First-principles data

## LiCrGe2O6 (P21/c)
MS2 results
calculated energy band gap: 2.65 eV

## NbBr5 (#2), geometry optimized at the r²SCAN+rVV10 level
G₀W₀@HSE06 results
calculated energy band gap: 3.24 eV
lab value: NbBr5 (phase not stated): band gap 2.0 eV

## double perovskite WCaSr2O6 (#14), r²SCAN-relaxed geometry
r2SCANh results
calculated energy band gap: 4.41 eV
lab value: band gap 3.51 eV (double perovskite, powder, optical gap quoted from earlier work)

## alpha-V2O5
SCAN results
calculated energy band gap: 2.14 eV
lab value: band gap 2.1 eV

## SnCsI3 (#62), geometry optimized at the r²SCAN+rVV10 level
mBJ results
remark: it relaxed far from the starting structure
calculated energy band gap: 1.00 eV

## Ta2Mn3O8 (#88), structure optimized with r2SCAN+U
LAK results
calculated energy band gap: 2.60 eV

## K3B6O10Br (R3m), on the r2SCAN structure
HISS results
calculated energy band gap: 7.29 eV

## monazite-type SrSeO4
DFT (PBEsol) results
calculated energy band gap: 3.70 eV

## NaCl-type LiH, r²SCAN-relaxed geometry
evGW0 results
calculated energy band gap: 5.76 eV

## rocksalt GdN, r²SCAN-relaxed geometry
HISS results
calculated energy band gap: 0.39 eV
lab value: GdN (Fm-3m): band gap 0.95 eV (film, 95 nm, optical absorption)

## α-Ta2SrO6
r2SCAN, corrected for spin-orbit coupling results
calculated energy band gap: 3.80 eV
lab value: band gap 4.4 eV (orthorhombic)

## stannite SnCdCu2Se4
r2SCANh results
calculated energy band gap: 0.56 eV
lab value: band gap 0.96 eV (tetragonal)

## KSbSe2 (#2)
revPBE results
calculated energy band gap: 1.34 eV

## Al2Fe3Si4 (#63)
RPBE results
calculated energy band gap: 0.00 eV

## demicheleite-(I) (BiSI) (Pnma), on the r2SCAN+rVV10 structure
DD-RSH-CAM with spin-orbit coupling results
calculated energy band gap: 1.91 eV
lab value: band gap 1.51 eV (powder, diffuse reflectance)

## monoclinic CdSiO3
HSE06+D3 results
calculated energy band gap: 4.53 eV
lab value: band gap 5.1 eV (powder, 10 K, synchrotron UV-VUV luminescence excitation edge)

## inverse spinel In2MgS4 (#74), r²SCAN-relaxed geometry
CAM-B3LYP results
calculated energy band gap: 4.55 eV

## α-Mo3Bi2O12, r²SCAN-relaxed geometry
HSE06 with spin-orbit coupling results
calculated energy band gap: 3.45 eV
lab value: band gap 2.88 eV

## ZrGeTe4 (#36), geometry optimized at the r²SCAN+rVV10 level
CAM-B3LYP results
calculated energy band gap: 3.15 eV
lab value: optical gap 0.5 eV (roughly, an indirect gap, at room temperature, from a Tauc plot, on bulk flakes)

## Mn2O3 (#61)
HSEsol results
calculated energy band gap: 2.21 eV
lab value: Mn2O3 (ζ, perovskite, P-1): band gap 0.45 eV (direct)

## ZnHoCsTe3 (#63)
PBE0 results
remark: 4f levels left out
calculated energy band gap: 2.80 eV
lab value: band gap 2.12 eV (approximate value)

## chalcopyrite SnZnAs2 (#122), geometry optimized at the r²SCAN+rVV10 level
LC-ωPBE results
calculated energy band gap: 4.85 eV
lab value: band gap 0.7 eV (polycrystal, thermal gap from Arrhenius slope of high-temperature conductivity)

## orthorhombic SnSe (#62), geometry optimized at the r²SCAN+rVV10 level
evGW0 results
calculated energy band gap: 1.31 eV
lab value: band gap 0.9 eV (Pnma, indirect)

## thio-LISICON Li4GeS4, r²SCAN-relaxed geometry
PBEsol with ACBN0's U's results
calculated energy band gap: 3.51 eV
lab value: band gap 4.13 eV (orthorhombic)